Task: estimate the HSE06@PBE result for MgZnSnGeO6 in R3, no. 146 (at 2 GPa).
Answer: theoretical direct band gap 4.452 eV

Q: What does r2SCAN meta-GGA give for Sn2HfGeAs4 in Cm, no. 8?
A: The theoretical direct band gap is 0.863 eV.

Task: estimate the DFT (PBEsol) result for an ultrathin sheet of NbReS4.
Answer: theoretical direct band gap 1.539 eV

When unstrained Nb2O5 (orthorhombic, Pbam) is measured, the band gap is 3.5 eV.
Task: estimate the HSE06@PBE result for Nb2O5 in Pbam, no. 55 (-0.75% biaxial strain in the (010) plane).
Answer: theoretical direct band gap 4.442 eV

Task: estimate the HSEsol result for Ba4Zr2SnPbO12 in I4/mmm (+1.12% shear strain between [110] and [001]).
Answer: theoretical direct band gap 2.651 eV

Q: What does r2SCAN meta-GGA give for Sr3MgO4 in P4/mmm, no. 123?
A: The theoretical direct band gap is 3.684 eV.

Q: What does HSE06@PBE give for AuBr in P42/ncm, no. 138?
A: The theoretical direct band gap is 2.372 eV.

Measurements on unstrained SiC (3C, F-43m) find a smallest direct gap of 6.0 eV (298 K).
Task: estimate the GLLB-SC result for 19H-SiC (-0.5% biaxial strain in the (10-10) plane).
Answer: theoretical direct band gap 4.389 eV

Task: estimate the DFT-LDA result for Ga2SbB3N6 in R3 (at 3 GPa).
Answer: theoretical direct band gap 2.316 eV

Measurements on unstrained AlSb (zincblende, F-43m) find a smallest direct gap of 2.3 eV (0 K, at zone centre).
Task: estimate the GW (G0W0 from PBE) result for zinc-blende AlSb (-3% biaxial strain in the (001) plane).
Answer: theoretical direct band gap 2.519 eV

Task: estimate the HSE06@PBE result for YLuAl2O6 in P-3m1.
Answer: theoretical direct band gap 5.689 eV

Task: estimate the RPBE result for ordered Cd0.5Zn0.5S in P3m1, no. 156.
Answer: theoretical direct band gap 1.507 eV

When GaTe (P63/mmc) is measured, the smallest direct gap is 1.45 eV (film, optical transmission).
Q: What does HSE06@PBE give for epsilon-GaTe in P-6m2, no. 187?
A: The theoretical direct band gap is 1.061 eV.

Task: estimate the PBE0@PBE result for NaSbF6 in Fm-3m (+0.8% uniaxial strain along [110]).
Answer: theoretical direct band gap 8.215 eV

Task: estimate the HSEsol result for Sr3O2Se in P-3m1, no. 164.
Answer: theoretical direct band gap 2.732 eV

In the lab, unstrained InSbSe3 (Pnma) shows a band gap of 0.92 eV (optical measurement).
Task: estimate the DFT-LDA result for InSbSe3 in R3m (-0.75% biaxial strain in the (0001) plane).
Answer: theoretical direct band gap 0.484 eV

In experiments on unstrained Ta2O5 (Amm2), the band gap is 4.0 eV (powder, diffuse reflectance).
Q: What does mBJ give for Ta2O5 in Pbam, no. 55 (+3.38% shear strain between [010] and [100])?
A: The theoretical direct band gap is 4.225 eV.

Q: What does mBJ give for Na2MgSn in P63/mmc?
A: The theoretical direct band gap is 0.716 eV.

Task: estimate the optB88-vdW result for ordered Sb2Te0.75Se2.25 in Pm, no. 6 (+1% uniaxial strain along [010], other dimensions held).
Answer: theoretical direct band gap 0.581 eV

In the lab, BiFeO3 (rhombohedrally distorted perovskite, R3c) at ambient pressure shows an ordered moment of 4.11 μB (single crystal, for Fe).
Q: What does PBE0 give for rhombohedral BiFeO3 (at 10 GPa)?
A: The theoretical direct band gap is 4.106 eV and the largest on-site spin moment is 4.107 Bohr magnetons.

Task: estimate the rSCAN result for LiCuBr2 in P4/mmm (on the lattice of LiCuCl2).
Answer: theoretical direct band gap 2.059 eV

Task: estimate the HSE03 result for BaSrHfTiO6 in Pmmm, no. 47.
Answer: theoretical direct band gap 3.780 eV

Q: What does HSEsol give for Pb2ZrTiO6 in Imm2, no. 44 (+4.5% shear strain between [010] and [001])?
A: The theoretical direct band gap is 4.221 eV.

Task: estimate the DFT (PBEsol) result for ordered Ga0.5Al0.5N in P4/mmm, no. 123 (-0.8% biaxial strain in the (001) plane).
Answer: theoretical direct band gap 2.301 eV

Task: estimate the PBE0@PBE result for ordered W0.25Mo0.75Se2 in P-6m2, no. 187 (+0.5% biaxial strain in the (0001) plane).
Answer: theoretical direct band gap 2.561 eV

Task: estimate the HSE06@PBE result for TaNbS5 in Pmm2, no. 25.
Answer: theoretical direct band gap 1.993 eV

Experimentally, ZnSe (F-43m) has a band gap of 2.7 eV (p-type).
Q: What does HSE06 hybrid DFT give for ZnSe in P6222, no. 180?
A: The theoretical direct band gap is 1.777 eV.

Q: What does r2SCAN+rVV10 give for Sn5S3Se7 in P3m1 (+3% biaxial strain in the (0001) plane, other dimensions held)?
A: The theoretical direct band gap is 1.075 eV.

Q: What does HSE03 give for CdZn3STe3 in Pmm2, no. 25?
A: The theoretical direct band gap is 1.240 eV.

Q: What does GLLB-SC give for GeHf3O8 in C2, no. 5?
A: The theoretical direct band gap is 8.799 eV.

Experimentally, unstrained Bi2O3 (β, tetragonal, P-421c) has a band gap of 2.58 eV.
Q: What does DFT (PBEsol) give for Bi2O3 in R-3c (on the lattice of Tl2O3)?
A: The theoretical direct band gap is 2.281 eV.

Task: estimate the DFT (PBE) result for ZrSnS3Se in P3m1.
Answer: theoretical direct band gap 1.283 eV